Calculated properties

| crystal | symmetry | case | functional | remark | highest zone-center phonon [cm⁻¹] | expt. |
|---|---|---|---|---|---|---|
| Co3 Fe7 Ni3 Pd1 | No. 99 | - | GGA-PBEsol | without LO-TO splitting | 287 | - |
| Hf1 Mg1 Pt1 Zn1 | No. 131 | - | GGA-PBEsol | without LO-TO splitting | 277 | - |
| Ge1 Nb3 Ni2 Si3 | No. 8 | - | PET-OMat-S (machine-learned potential) | without LO-TO splitting | 494 | - |
| Ti5Te6Se2 | C2/m | - | MACE-MPA-0 (machine-learned potential) | without LO-TO splitting | 263 | - |
| Co3 Ni2 | No. 123 | - | PET-OMat-S (machine-learned potential) | without LO-TO splitting | 262 | - |
| CdO | Fm-3m | +2.25% uniaxial strain along [001] | GGA-PBEsol | without LO-TO splitting | 279 | unstrained CdO (rocksalt, Fm-3m): highest zone-centre phonon 262 cm⁻¹ (infrared measurements) |
| ordered AlP0.4As0.4Sb0.2 | No. 160 | - | GFN1-xTB (tight binding) | without LO-TO splitting | 457 | - |
| In2B2P3As | P3m1 | - | PET-MAD-S 1.6 (machine-learned potential) | without LO-TO splitting | 829 | - |